Computed values

Formula & Symmetry & Case & Functional & Remark & Result & lab value \\
\hline
ZnNiSb2 (zinc nickel antimonide) & P-3m1, no. 164 & - & GGA-PBE & - & near-Fermi-level density of states (DOS, window half-width ≈ 0.2 eV) 0.412 states/eV per atom; Fermi velocity averaged over the Fermi surface 5.858 10⁵ m/s & - \\
AgNO3 & R3m, no. 160 & in the KNO3 lattice & GGA-PBE & doubtful & direction-averaged hole mass mh (harmonic mean) 3.010 m0 & - \\
α-Bi2O3 & P21/c, no. 14 & +3% biaxial strain parallel to (010) & GGA-PBEsol & - & direction-averaged hole mass mh (harmonic mean) 1.200 m0; energy relative to the unstrained structure 11.40 meV per atom; average in-plane normal stress (+ tensile, − compressive) 3.780 GPa & - \\
Pt-Cu compound Pt2Cu & I4/mcm, no. 140 & - & LDA & doubtful: it includes the strain energy of another functional's geometry & formation energy from the elements 0.12 eV per atom & - \\
TiSn3S8 (titanium tin sulfide) & - & 2D slab & rSCAN & - & theoretical direct band gap 1.250 eV & - \\
ZrSe2 & - & sheet, +6% uniaxial strain in its plane, at right angles to a shortest lattice vector, other dimensions held & PET-MAD-S 1.6+D3(BJ) (machine-learned potential) & - & lowest optical phonon frequency at Γ (imaginary shown as negative) 97.68 cm⁻¹ & - \\
Pb2Hf2P3Cl3 & P-6m2 & - & GGA-PBE & - & D_calc 6.987 g/cm^3; mean nearest-neighbor separation 2.722 Å; unit cell dimension a 6.324 Å; lattice parameter c 6.660 Å; mean Hf-site bond distance (CN = 7) 2.657 Å & - \\
BInN2 & R3m, no. 160 & at 2 gigapascals & HSE06@PBE & - & theoretical direct band gap 1.831 eV & - \\
Ga6Al2NP7 & Pm & -0.8% biaxial strain in the (100) plane & GGA-PBE & - & direction-averaged hole mass mh (harmonic mean) 0.234 m0; energy relative to the unstrained structure 1.582 meV per atom; average in-plane normal stress (+ tensile, − compressive) -1.464 GPa & - \\
ordered Cd0.2Hg0.8Se & I-4m2, no. 119 & - & GGA-PBE & - & formation energy from the elements -0.29 eV per atom & - \\
PrNi2Si2 (praseodymium nickel silicide) & I4/mmm, no. 139 & - & r2SCAN+rVV10 & - & near-Fermi-level density of states (DOS, window half-width ≈ 0.2 eV) 0.731 states/eV per atom; near-EF spin polarization 4.78 %; largest local magnetic moment (spin contribution) 2.027 μB & - \\
ScAlO3 (scandium aluminum oxide) & R32, no. 155 & under uniaxial strain of -1.2% in the [0001] direction & rigid-ion Morse (force field) & - & energy relative to the unstrained structure 1.324 meV per atom; σ (uniaxial, tension positive) -3.479 GPa & - \\
TiVSi4 (titanium vanadium silicide) & P2/c, no. 13 & under uniaxial strain of -1% in the [100] direction & LDA & - & V/N 12.8 A^3/atom & - \\
HfZr2N3 & P2/m & - & GGA-PBE & - & minimum first-shell distance around N 2.254 Å; distance from nitrogen to the furthest atom in its first coordination sphere 2.327 Å & - \\
ordered Ba0.5Sr0.5HfO3 & P4/mmm, no. 123 & P4/mmm atomic arrangement with 33% mixed pairs & GGA-PBEsol & doubtful: it includes the strain energy of another functional's geometry & total-energy difference E − E(ordered Fm-3m) -4.069 meV per atom & - \\
BiSbSe3 & - & 2D slab, biaxially strained in plane by -1.2% & LDA & - & energy relative to the unstrained structure 2.556 meV per atom; mean normal membrane stress (tension positive) -1.207 N/m & - \\
open-framework Si (Si24) & - & +1.5% biaxial strain parallel to (100) & r2SCAN+rVV10 & - & direction-averaged hole mass mh (harmonic mean) 0.294 m0; energy relative to the unstrained structure 6.340 meV per atom; average in-plane normal stress (+ tensile, − compressive) 3.038 GPa & unstrained Si (phase not stated): hole mass 0.16 m_e (lowest hole mass) \\
ScNbSe2Te2 & P-6m2 & - & LDA & - & theoretical band-gap energy 0.00 eV & - \\
SSeSn & P3m1, no. 156 & - & HSE03 & - & theoretical band-gap energy 1.01 eV & SSeSn (alloy, P-3m1): band gap 1.59 eV (nanostructure, diffuse reflectance) \\
TiS3 (titanium sulfide) & P21/m, no. 11 & - & PET-OMat-S+D3(BJ) (machine-learned potential) & - & incompressibility 45 GPa & - \\
Ga3Al3P5Sb & P3m1 & on the lattice of Ga3Al3As5Sb & PBE+D4 & - & theoretical band-gap energy 0.00 eV & - \\
BaCl2 (barium chloride) & Fm-3m, no. 225 & in the SrCl2 lattice & PBE0@PBE & - & theoretical band-gap energy 7.73 eV & - \\
ScInAl2O6 (scandium indium aluminum oxide) & R3, no. 146 & - & GGA-PBEsol & - & formation energy from the elements -2.82 eV per atom & - \\
Pb3S2Se3Sn2 & R3m, no. 160 & -1.5% biaxial strain parallel to (001) & GGA-PBEsol & - & theoretical band-gap energy 0.00 eV & - \\
ordered Mg0.25Zn0.75O & I-42m, no. 121 & +2.4% biaxial strain parallel to (001), zero out-of-plane strain & GGA-PBEsol & - & mean nearest-neighbor separation 2.002 Å; minimum first-shell distance around Mg 2.001 Å; distance from magnesium to the furthest atom in its first coordination sphere 2.001 Å & - \\
ordered AlAs0.5Sb0.5 & R3m, no. 160 & - & PET-MAD-S 1.6 (machine-learned potential) & - & incompressibility 58 GPa & - \\
KScHf2O6 (potassium scandium hafnium oxide) & Amm2, no. 38 & in the KScTi2O6 lattice & r²SCAN & - & mean nearest-neighbor separation 2.010 Å; mean Hf-site bond distance (CN = 6) 1.978 Å & - \\
GeTeZr & P4/nmm, no. 129 & uniaxially strained by +2.4% along [001], zero transverse strain & LDA & - & lowest optical phonon frequency at Γ (imaginary shown as negative) 92.48 cm⁻¹ & - \\
Co-Ni-Al compound CoNiAl & P3m1, no. 156 & - & GGA-PBE & - & ωp ∥ c 4.406 eV; mean ρ0 × λ over crystal directions 9.647 10⁻¹⁶ Ω m²; ρ0λ within the basal plane 8.658 10⁻¹⁶ Ω m²; ρ × λ parallel to the c axis 12.51 10⁻¹⁶ Ω m² & - \\
In-Sn compound In3Sn2 & Fmmm, no. 69 & - & GGA-PBE & - & near-Fermi-level density of states (DOS, window half-width ≈ 0.2 eV) 0.507 states/eV per atom & - \\
Ta-Fe-Al compound TaFeAl10 & P312, no. 149 & - & GGA-PBE & doubtful: it includes the strain energy of another functional's geometry & formation energy from the elements -0.15 eV per atom & - \\
Mn-Co-Pd compound MnCoPd & I4mm, no. 107 & - & GGA-PBE & - & total magnetic moment per atom 1.75 μ_B/atom & - \\